Computed values

1. LaYLu2O6 (Pm, #6), uniaxially strained by -2% along [100]: HSE06@PBE calculated band gap 5.38 eV
2. ordered Cd0.5Zn0.5Se (P3m1, #156), +1.5% strain along the [0001] axis, no transverse cell relaxation: PBE0@PBE calculated band gap 2.24 eV [experiment: unstrained Cd0.5Zn0.5Se (alloy, F-43m): band gap = 2.1 eV (experimental value quoted from Adachi's 2009 compilation)]
3. InGaNAs (P3m1, #156), uniaxially strained by +1.2% along [1-100]: AM05 calculated band gap 0.00 eV
4. SnSi2GeS8 (P2, #3): DFT (PBEsol) calculated band gap 1.94 eV
5. LiSbSe2 (Cm): DFT (PBE) calculated band gap 0.21 eV
6. MgZn2S3 (P3m1), +3% biaxial strain in the (0001) plane, other dimensions held: mBJ calculated band gap 3.86 eV
7. TiSi2O6 (C2, #5): HSE03 calculated band gap 5.55 eV
8. cubic CsO4Cl (F-43m, #216), uniaxially strained by -1% along [110]: PBE+D3(BJ) calculated band gap 5.40 eV
9. Na2Be3S4 (P-6m2, #187), (0001) plane strained biaxially by +2.4%: HSE06@PBE calculated band gap 3.55 eV
10. LaYV2O8 (I-4m2, #119): optB88-vdW calculated band gap 2.94 eV
11. Na2LiS3 (Amm2, #38), (001) plane strained biaxially by -2%: RPBE calculated band gap 0.50 eV
12. CoNi2Cu3Sn2 (Pm, #6), uniaxially strained by +1.5% along [100]: DFT (PBEsol) calculated band gap 0.00 eV